Simulation summary

Mn4GaAlN2 (P-6m2)
functional: PBEsol+DMFT
max. long-lived d moment (PM state): 1.780 μ_B
largest instantaneous d-shell magnetic moment: 2.546 μ_B

Mn$_{4}$CoNi$_{7}$Al$_{4}$ (P-43m)
functional: DFT (PBEsol)
D$_{calc}$: 7.138 g/cc
average nearest-neighbour interatomic distance: 2.465 Å
lattice parameter a: 5.703 Å
average nearest-neighbor distance at the 8-coordinate Ni site: 2.470 Å

MgHg2Zn2Te5 (F222)
functional: PET-OMat-S (machine-learned potential)
atomic volume: 33.4 Å^3/atom

ordered PdNiSn$_{0.5}$Ge$_{0.5}$ (C2/m)
functional: DFT (PBEsol)
lattice parameter a: 13.44 Å
b-axis lattice constant: 5.156 Å
cell length c: 5.300 Å
D$_{calc}$: 9.979 g/cc
average nearest-neighbour interatomic distance: 2.440 Å
conventional unit cell angle β: 109.1 deg

FeIrNiGa (F-43m)
functional: r2SCAN+rVV10
atomic volume: 12.7 Å^3/atom

DyAuPd4 (F-43m)
functional: DFT (PBEsol)
spin polarisation in the vicinity of the Fermi level: -67.57 %
largest on-site spin moment: 4.835 μ_B

Mn2Ni3AlS8 (R-3m)
functional: DFT (r2SCAN)
D$_{calc}$: 3.972 g/cc
average nearest-neighbour interatomic distance: 2.337 Å
lattice parameter a: 6.967 Å
cell length c: 16.99 Å
average nearest-neighbor distance at the 6-coordinate Ni site: 2.335 Å

CrPtNi6 (P4/mmm)
functional: PET-OMat-S (machine-learned potential)
G$_{H}$: 86.85 GPa
VRH-averaged elastic modulus E: 227.0 GPa
highest Γ-point phonon frequency of the simulation cell: 273.4 cm⁻¹
VRH Poisson's ratio: 0.307
longitudinal sound velocity v$_{l}$ (polycrystalline): 5.370 km s⁻¹
isotropic aggregate V$_{S}$: 2.836 km s⁻¹

MgAgCd$_{2}$Te$_{4}$ (Ama2), cell parameters taken from MgAgZn$_{2}$Te$_{4}$
functional: vdW-DF-cx
mean density of states in a window of roughly ±0.4 eV centred on E$_{F}$: 0.410 states/eV per atom

InAl$_{4}$NAs$_{4}$ (R3m)
functional: PET-OMat-S (machine-learned potential)
atomic volume: 21.8 Å^3/atom

MgMnSe$_{2}$ (P-4m2), under 3 GPa
functional: QSGW
computed energy gap: 3.45 eV

C2H6Cd (P21/c), at 2 GPa
functional: HSE06+D3(BJ)
remark: without LO-TO splitting
maximum zone-center phonon frequency (no LO-TO splitting): 3187 cm⁻¹

Pb$_{4}$Fe$_{3}$O$_{8}$Cl (P4/mmm), under 12 GPa
functional: DFT (PBEsol)
net magnetization: 0.66 μ_B/atom

CdBe$_{7}$S$_{5}$Se$_{3}$ (P3m1)
functional: DFT (PBEsol)
computed energy gap: 1.75 eV

Y$_{3}$Ta$_{2}$N$_{5}$O$_{2}$ (I4/mmm), cell parameters taken from La$_{3}$Ta$_{2}$N$_{5}$O$_{2}$
functional: DFT (r2SCAN)
electron band mass: 0.19 mₑ

CsTlCu$_{2}$Br$_{4}$ (I222)
functional: hybrid DFT (HSE06)
remark: doubtful: this method may have relaxed the cell to another structure than the given one
computed smallest valence-to-conduction band gap at the same k-point: 4.168 eV

silver dicyanamide (Cmcm)
functional: TPSSh
computed smallest valence-to-conduction band gap at the same k-point: 4.127 eV

C$_{10}$H$_{9}$NO$_{2}$ (P2$_{1}$), under 1 GPa
functional: rVV10
atomic volume: 8.8 Å^3/atom
lab value: C10H9NO2 (P21) at ambient pressure: volume = 9.85 Å³/atom (294 K, diffraction)

MnFe$_{3}$Se$_{4}$ (P-42m)
functional: SevenNet-0 (machine-learned potential)
heat of formation: -0.19 eV per atom

Pb$_{4}$BiSbBr$_{2}$ (Imma)
functional: DFT (PBEsol)
atomic volume: 32.6 Å^3/atom

MoPt$_{4}$ (I4/m), biaxially strained by +2.4% in the (001) plane
functional: PET-MAD-S 1.6 (machine-learned potential)
atomic volume: 15.5 Å^3/atom

silver dimolybdate (P-1), (100) in-plane biaxial strain of +2%, no out-of-plane cell relaxation
functional: DFT (PBEsol)
strain energy per atom: 5.058 meV per atom
direction-averaged in-plane stress σ$_{ip}$ (positive for tension): 2.874 GPa

BaHTeI (P63mc)
functional: DFT (r2SCAN)
D$_{calc}$: 4.241 g/cc
average nearest-neighbour interatomic distance: 2.572 Å
lattice parameter a: 5.809 Å
cell length c: 10.53 Å
Te-site bond distance averaged over the first neighbor shell: 1.654 Å

GdMoO$_{4}$ (I4$_{1}$/amd)
functional: hybrid DFT (HSE06)
remark: doubtful
computed energy gap: 1.36 eV